compound, space group, system, functional, remark, result, experimental value
Hf2SSe3, P2_1/m, -, HSE06+D3(BJ), -, calculated VBM–CBM gap 1.28 eV, "Hf2SSe3 (alloy, P-3m1): band gap 1.35 eV (300 K, optical absorption edge)"
Cd3ZnS3Te, P3m1, "gallium substituting for zinc, site fraction 1/4", HSEsol, doubtful, cell spin magnetic moment 0.500 μ_B; maximum local spin moment 0.163 μ_B, -
Ta4Mn, I4/m, -, r²SCAN+rVV10, -, N(E) within ~0.2 eV of E_F 0.778 states/eV per atom, -
Ca3Pd9B2Ge, P-3, "lanthanum substituting for calcium (12-fold site), site fraction 1/9", r²SCAN+SOC, -, N(E) within ~0.4 eV of E_F 0.322 states/eV per atom, -